| Formula | Space group | Case | observed | Method | Result |
|---|---|---|---|---|---|
| zinc-blende BP | - | (110) slab | - | r2SCAN | surface formation energy 2.1 J/m^2 |
| AlCMo2 MAX phase | P63/mmc | - | - | r2SCAN | atomic volume 13 Å³/atom |
| NNi2Zr6 | C2/m | (203) slab, spin polarization neglected | - | r2SCAN | surface formation energy 1.9 J/m^2 |
| ErO4Pa | P4/mmm | - | - | r2SCAN | modulus of elasticity in shear 96 GPa; E 252 GPa |
| Ga2GeTe2 | P3m1 | - | - | r²SCAN+D4 | bulk elastic modulus 28 GPa |
| wurtz-stannite CdCu2S4Sn | - | - | - | r2SCAN | heat of formation -0.5 eV atom⁻¹ |
| O47STi16Zn16 | P1 | - | - | r²SCANh | heat of formation -2.6 eV atom⁻¹ |
| monoclinic As2Zn | - | - | formation enthalpy -7.6 kcal/mol (298 K) | HSE06 | heat of formation -0.2 eV atom⁻¹ |
| beta-O2Pb | P42/mnm | spin polarization neglected | O2Pb (P42/mnm): volume 13.87 Å³/atom (diffraction) | r2SCAN | atomic volume 14 Å³/atom |
| La3O6V | Cmc21 | - | - | HSE06 | calculated minimum vertical gap between the valence and conduction bands 2.59 eV |
| Au3Ca2Pb2 | R-3m | - | - | r²SCAN+rVV10 | atomic volume 24 Å³/atom |
| F11Hf2La | Ibam | - | - | r2SCAN | elongation of the Wulff polyhedron 1.09; equilibrium morphology flatness 1.129; fraction of the Wulff shape covered by the predominant {hkl} family 58 %; average surface energy of the equilibrium crystal shape 0.56 J/m^2; formation energy of a 5 nm nanoparticle -4.119 eV atom⁻¹; sphericity of the Wulff shape 0.91 |
| Fe2GdGe2 | I4/mmm | v_{Fe}⁰ defect | - | r2SCAN | M_tot(with vacancy) − M_tot(pristine) -2.04 μ_B |
| Li3S4Sb | Pmn21 | - | - | evGW0 from r²SCAN | minimum direct band gap (evGW0) 4.54 eV |
| Bi8IrSi7O28 | P1 | - | - | r2SCAN | calculated energy gap 1.1 eV |
| MoN3Y | C2/c | - | - | HSE06 | calculated minimum vertical gap between the valence and conduction bands 3.20 eV; calculated E_g^SOC 2.98 eV |